revPBE predicts that Ta5P6 in P6_3/mcm, hexagonal (remark: doubtful: it includes the strain energy of another functional's geometry) has an energy of formation of -0.55 eV per atom. GW (G₀W₀@PBE) gives ReO3-type scandium trifluoride a calculated band gap of 10.84 eV. Experiment gives ZnGeN2 (Pna21) a volume of 11.40 Å³/atom (diffraction). GGA-PBEsol predicts that ZnGeN2 (zinc germanium nitride) in P3m1, trigonal has a volume of 11.7 Å³ per atom. LDA predicts that a sheet of NiO has a work function of 5.20 eV. LDA gives CdZnW2O8 in P2, monoclinic a calculated smallest direct gap of 2.894 eV. GGA-PBE predicts that TmFe2Co4Sn6 in Immm, orthorhombic has an energy of formation of -0.11 eV per atom. GGA-PBE gives ordered Mg0.6Zn0.4O in R-3m, rhombohedral (at 4 GPa) a volume of 9.6 Å³ per atom. r²SCAN gives a sheet of PbHgSe2 (+0.75% biaxial strain in its plane) (remark: doubtful) an electron affinity of 5.69 eV. GGA-PBEsol gives TiTaNbRu3 in Pmm2 (at 8 GPa) a density of states within about 0.4 eV of the Fermi level of 0.780 states/eV per atom. LDA predicts that ordered NiCl1.5Br0.5 in C2/m, monoclinic (+3% biaxial strain in the (001) plane, other dimensions held) has a hole mass (harmonic mean over directions) of 1.178 m_e and a largest spin moment on one atom of 1.407 μB. LDA+U gives rutile VO2 in P42/mnm (spins alternating (110) planes) a largest spin moment on one atom of 1.039 μB. SevenNet-0 (machine-learned potential) gives HfTa2C3 in P-3m1, trigonal (-1.2% biaxial strain in the (0001) plane) an energy relative to the unstrained cell of 4.177 meV/atom and a mean in-plane stress, positive in tension of -4.846 GPa. r²SCAN predicts that tetragonal Mn3Ga (remark: doubtful: it includes the strain energy of another functional's geometry) has an energy of formation of -0.15 eV per atom. LDA predicts that ScNbCo2Bi2 in R3m, rhombohedral has a hole mass (harmonic mean over directions) of 1.062 m_e. GGA-PBE predicts that GeSi5N8 in Pm (-3% uniaxial strain along [010]) has a mean electron mass of 0.74 electron masses. LDA predicts that HfZrSi2O8 in I-4, tetragonal has a calculated smallest direct gap of 4.501 eV. PBE+U gives MgTiCrO5 in P-1, triclinic an energy of formation of -2.82 eV per atom. SCAN gives ordered Sc0.5Ga0.5N in P3m1, trigonal (+1.5% biaxial strain in the (11-20) plane) (remark: doubtful) a hole mass (harmonic mean over directions) of 2.649 m_e. GGA-PBE gives AuSbS2 in P3m1, trigonal (at 0.5 GPa) a volume of 26.6 Å³ per atom. In experiments on unstrained TiC (Fm-3m), the volume is 10.13 Å³/atom (diffraction). GGA-PBE predicts that rock salt titanium monocarbide (+0.75% biaxial strain in the (001) plane) has a volume of 10.3 Å³ per atom. HSE gives an isolated sheet of ZrS2 (zirconium(IV) sulfide) (+4% uniaxial strain along a shortest lattice vector) a calculated band gap of 2.12 eV. GGA-PBEsol gives KCoF3 (potassium cobalt trifluoride) in P4/mmm, tetragonal (+0.8% uniaxial strain along [110]) a net moment of 0.00 μB per atom. GGA-PBEsol predicts that Mg3Se2Te in P3m1, trigonal has a volume of 28.4 Å³ per atom. GW (G₀W₀@PBE) gives ordered AlAs0.5Sb0.5 in R3m, rhombohedral (+1.5% biaxial strain in the (0001) plane) (remark: doubtful: the k-mesh, or the interpolation on it, may be too coarse) a calculated smallest direct gap of 1.021 eV. PBEsol+D3(BJ) gives ordered AuBr0.5I0.5 in Amm2, orthorhombic (remark: doubtful: it includes the strain energy of another functional's geometry) an energy of formation of -0.12 eV per atom. vdW-DF-C09 gives Sr2TiSnO6 in I4/m, tetragonal (+1% uniaxial strain along [110]) a volume of 12.7 Å³ per atom. r²SCAN+rVV10 predicts that an isolated sheet of WS2 (tungsten disulphide) has an electron affinity of 3.98 eV. GGA-PBE predicts that YLuSi2O7 in C2, monoclinic (-0.8% biaxial strain in the (001) plane) has a mean electron mass of 0.48 electron masses. r²SCAN+D4 gives ordered RbBr0.75Cl0.25 in Im-3m, cubic a calculated band gap of 5.04 eV. GGA-PBE predicts that ordered SiTe0.5S1.5 in C2, monoclinic has an energy of formation of -0.46 eV per atom. r²SCAN predicts that Re2PtGa in Pmmm, orthorhombic (remark: doubtful: it includes the strain energy of another functional's geometry) has an energy of formation of 0.13 eV per atom. GGA-PBE gives LiAg2F6 in P321, trigonal a density of states within about 0.2 eV of the Fermi level of 0.451 states/eV per atom.